Calculated properties

Task: estimate the PBEsol result for MnP-type IrSi (Pnma).
Answer: atomic volume 14.0 Å3/atom
Experimentally, it has a volume of 13.99 Å³/atom (diffraction).

Task: estimate the HSE06 result for BaCO₃ (#160).
Answer: atomic volume 15.3 Å3/atom
Experimentally, BaCO3 (Pnma) has a volume of 15.23 Å³/atom (diffraction).

Q: What does r²SCAN+U give for ordered Cs₀.₅Rb₁.₅Ba₂FeNb₃O₁₂ (#160)?
A: The atomic volume is 13.6 Å3/atom.

Q: What does r2SCAN give for YAgO2 (P21/c)?
A: The atomic volume is 14.5 Å3/atom.

Task: estimate the r2SCAN result for LiIn2S4 (Fd-3m).
Answer: atomic volume 22.0 Å3/atom

Q: What does r2SCAN give for Ca₂MgAl₃Si₃P (#6)?
A: The atomic volume is 21.3 Å3/atom.

Task: estimate the r²SCAN+U result for Cs5NiO4 (Pbca).
Answer: atomic volume 27.6 Å3/atom

Task: estimate the HSE06 result for TeO₂ (#46).
Answer: atomic volume 17.4 Å3/atom
Experimentally, TeO2 (P41212) has a volume of 14.66 Å³/atom (diffraction).